| formula | space group | method | remark | result | expt. |
|---|---|---|---|---|---|
| LiZrRuAs | F-43m | PBEsol | - | c<sub>44</sub> 87.34 GPa; Poisson's ratio (Voigt–Reuss–Hill average) 0.315; longitudinal wave speed c<sub>L</sub> in a polycrystal 5.556 km/s; polycrystalline shear wave velocity 2.887 km/s; θ<sub>D</sub>^el 393.2 K | - |
| ordered Ga<sub>0.4</sub>Al<sub>0.2</sub>In<sub>0.4</sub>As | R3m, No. 160 | r²SCAN+SOC | - | calculated smallest direct gap 0.355 eV | - |
| Sc3AsS2Se4 | Cm | r²SCAN+SOC | - | electron effective mass m* 0.77 mₑ | - |
| CoNi<sub>7</sub> | Fm-3m, No. 225 | TM | - | ΔH<sub>f</sub> 0.01 eV/atom | - |
| NaAlS<sub>2</sub> | I-4m2, No. 119 | MACE-MPA-0 (machine-learned potential) | without LO-TO splitting | highest optical phonon frequency at Γ 455 cm^-1 | - |
| Li<sub>2</sub>CdSiSeSTe<sub>2</sub> | Cm, No. 8 | SevenNet-0+D3(BJ) (machine-learned potential) | - | polycrystalline shear wave velocity 1.179 km/s; θ<sub>D</sub>^el 136.3 K | - |
| ScIn<sub>3</sub>O<sub>6</sub> | R3, No. 146 | SevenNet-0 (machine-learned potential) | without LO-TO splitting | highest optical phonon frequency at Γ 568 cm^-1 | - |
| BaZrN2 | P4/nmm | SCAN | - | calculated energy gap 1.50 eV | band gap = 1.97 eV (polycrystal, optical absorption edge) |